Simulation summary

Crystal  Symmetry  System  lab value  Theory  Remark  Result
inverse Heusler CoMn₂Si  F-43m  -  -  DFT (PBEsol)  -  bulk modulus B0 246 GPa
tetragonal Pd₆CoFe  P4/mmm  under an applied pressure of 7.5 GPa  -  DFT-LDA  -  magnetic moment per atom 0.85 μB/atom
monoclinic NiTa₃W₂  Cm  -  -  r2SCAN meta-GGA  -  density 16.50 g/cm³; average nearest-neighbor distance 2.658 Å; lattice parameter a 9.438 Å; lattice constant b 2.751 Å; c-axis lattice parameter 8.346 Å; β (conventional cell) 115.8 degrees
WRhCoCu  F-43m  -  -  DFT (PBEsol)  -  formation energy per atom 0.07 eV atom⁻¹
tetragonal Mn₂CaP₂  I4/mmm  -0.5% isotropic strain within the (001) plane  Mn2CaP2 (P-3m1): ordered moment 4.2 μB (for Mn, give or take 0.5, at a low temperature, by neutron diffraction, on a single crystal)  r2SCAN meta-GGA  -  mean density of states in a window of roughly ±0.2 eV centred on EF 0.473 states/eV per atom; near-EF spin polarization -39.90 %; highest spin moment of any atom 1.567 μB
NaNCO  Cm  on the lattice of AgNCO  -  rVV10  doubtful  hole effective mass (harmonic mean over directions) 3.523 m_e
triclinic VSeSN₃Cl₂  P-1  -  -  r²SCAN+rVV10  -  formation energy per atom -0.37 eV atom⁻¹
rhombohedral CB₄Cl₆O  R3m  applied [0001]–[11-20] shear of +3%  -  rVV10  -  strain energy per atom 0.258 meV atom⁻¹; shear stress 0.132 GPa
monoclinic C₁₆H₆Cl₂N₄  P2₁/c  under an applied pressure of 3 GPa  -  DSH  -  computed electronic band gap 2.76 eV
tetragonal SnCoNa₂Se₄  I-4  -  -  MACE-MPA-0 (machine-learned potential)  doubtful: it relaxed to a cell whose proportions differ from the given one's by over 8%  G_VRH 6.22 GPa; Hill-averaged Young's modulus 17.19 GPa; elastic stiffness coefficient c11 44.17 GPa; elastic stiffness coefficient c12 25.25 GPa; elastic stiffness coefficient c13 25.26 GPa; elastic stiffness coefficient c33 21.59 GPa
monoclinic ordered Ge₀.₇₅Si₀.₂₅  P2₁/m  -2% isotropic strain within the (001) plane  -  Tersoff (force field)  without LO-TO splitting  ω_max(Γ) 516 cm-1
trigonal V₂NiCoSb₄  P-3m1  -  -  HSE06 hybrid DFT  doubtful: the average over energy may be far from the value at the Fermi level itself, and can even change the other way  mean density of states in a window of roughly ±0.2 eV centred on EF 0.452 states/eV per atom